Task: estimate the optB86b-vdW result for monoclinic Ca₂Ti₂MnO₈ (C2/m) (+2% biaxial strain in the (001) plane).
Answer: net magnetization 0.2 Bohr magnetons per atom

Task: estimate the PBEsol result for hexagonal ThRh₂ (P6₃/mmc) (at 3 GPa).
Answer: density of states within about 0.2 eV of the Fermi energy 0.256 states/eV per atom

Q: What does PBE+D3 give for trigonal ordered Ge₀.₂Si₀.₈C (P3m1) (+1% biaxial strain in the (0001) plane)?
A: The average electron effective mass is 0.34 mₑ.

Task: estimate the PBE+U result for GdMn2Co9Ni (Imm2).
Answer: largest on-site spin moment 7.030 μB

Q: What does PBE give for tetragonal Fe₂Ni₃ (I4/mmm)?
A: The mass density is 8.340 g cm⁻³, the mean NN distance is 2.442 Å, the cell length a is 2.970 Å, the c-axis lattice parameter is 13.00 Å and the mean first-shell distance at the Ni site is 2.595 Å.

Q: What does PBEsol give for Sr2TiSnO6 (Fm-3m) (-2% biaxial strain in the (001) plane)?
A: The elastic strain energy is 12.56 meV/atom and the avg. in-plane stress (+ = tension) is -8.068 GPa.

When unstrained BeTe (zincblende, F-43m) is measured, the density is 5.09 g/cm³ (calculated (X-ray) density).
Task: estimate the PBEsol result for wurtzite BeTe (+1.5% uniaxial strain along [11-20]).
Answer: cell length a 3.955 Å, c-axis lattice parameter 6.516 Å, mass density 5.091 g cm⁻³, mean NN distance 2.428 Å, shortest Te–neighbor distance in the first coordination shell 2.428 Å and d_max from Te to its first coordination shell 2.441 Å

Experimentally, MgO (Fm-3m) has a Young's modulus of 294.7 GPa (ceramic, 298 K, density 3.506 g/cm3). Experimentally, MgO (rock salt, Fm-3m) has a shear modulus of 130.3 GPa (single crystal, 300 K, Brillouin light scattering with XRD).
Q: What does LDA give for MgO (F-43m)?
A: The shear modulus (VRH average) is 47.49 GPa, the isotropic Young's modulus in the Voigt–Reuss–Hill (VRH) scheme is 127.2 GPa, the elastic stiffness constant C11 is 158.2 GPa, the elastic stiffness constant C12 is 118.7 GPa and the elastic stiffness constant C44 is 84.20 GPa.

Q: What does MACE-MPA-0+D3(BJ) (machine-learned potential) give for trigonal InGa₃TeSe₃ (P3m1)?
A: The shear modulus (VRH average) is 17.79 GPa, the isotropic Young's modulus in the Voigt–Reuss–Hill (VRH) scheme is 44.36 GPa, the elastic stiffness constant C11 is 72.37 GPa, the elastic stiffness constant C12 is 23.91 GPa, the elastic stiffness constant C13 is 11.04 GPa and the elastic stiffness constant C33 is 40.90 GPa.

Q: What does PBEsol give for tetragonal HfZrSi₂O₈ (I4̄m2) (-4.5% biaxial strain in the (110) plane)?
A: The average electron effective mass is 1.60 mₑ.

Task: estimate the RPBE result for Ag2S (Cmcm) (-0.5% biaxial strain in the (001) plane).
Answer: lowest q = 0 optical phonon frequency ν_opt (minus sign if imaginary) 34.14 cm^-1

Measurements on GaSe (P63/mmc) find a volume of 24.13 Å³/atom (diffraction).
Task: estimate the PBE+D3(BJ) result for β-GaSe (P63/mmc).
Answer: cell volume per atom 25 Å3/atom

Q: What does PBE give for monoclinic LaYTa₂O₈ (P2) (+1% uniaxial strain along [010], other dimensions held) (remark: doubtful: the result may have an error that comes from the set-up or the analysis)?
A: The average electron effective mass is 1.76 mₑ.

Task: estimate the rSCAN result for orthorhombic GeV₃C₃Sn (Pmm2).
Answer: formation energy per atom 0.4 eV/atom

Task: estimate the WC result for tetragonal Ti₂Ta₂NbCo₅ (P4/mmm) (+3% biaxial strain in the (110) plane).
Answer: computed band gap Eg 0.0 eV

Q: What does PBEsol give for trigonal SnSi₄C₃Ge₂ (P3m1) (remark: doubtful: the k-mesh, or the interpolation on it, may be too coarse)?
A: The mean NN distance is 2.118 Å.

Q: What does MACE-MPA-0+D3(BJ) (machine-learned potential) give for orthorhombic WMoSTe₂Se (Pmn2₁) (+1.2% biaxial strain in the (010) plane)?
A: The elastic strain energy is 3.241 meV/atom and the avg. in-plane stress (+ = tension) is 1.963 GPa.

Task: estimate the MACE-MPA-0 (machine-learned potential) result for tetragonal LuNi₄P₂ (P4₂/mnm) (-0.75% biaxial strain in the (100) plane).
Answer: elastic strain energy 1.149 meV/atom and avg. in-plane stress (+ = tension) -1.964 GPa

Q: What does TPSS give for monoclinic Ba₂BiTaO₆ (remark: doubtful: it includes the strain energy of another functional's geometry)?
A: The formation energy per atom is -2.6 eV/atom.

Q: What does HSE06 give for a two-dimensional crystal of Sb₂SeTe₂?
A: The CBM depth below vacuum is 4.3 eV.

Q: What does PBEsol give for hexagonal ZrScInC (P6̄m2)?
A: The formation energy per atom is -0.7 eV/atom.

Q: What does MACE-MPA-0 (machine-learned potential) give for cubic Na₃P (Fm3̄m) (remark: without LO-TO splitting)?
A: The highest phonon wavenumber at q = 0 (without LO–TO splitting) is 204 cm^-1.

Task: estimate the PBEsol result for rhombohedral Zr₅Al₂C₃ (R3̄m).
Answer: formation energy per atom -0.8 eV/atom

Q: What does PET-OMAD-S (machine-learned potential) give for monoclinic ordered Ge₀.₃₁₂₅Si₀.₆₈₇₅ (Pm) (+1% biaxial strain in the (010) plane)?
A: The cell volume per atom is 21 Å3/atom.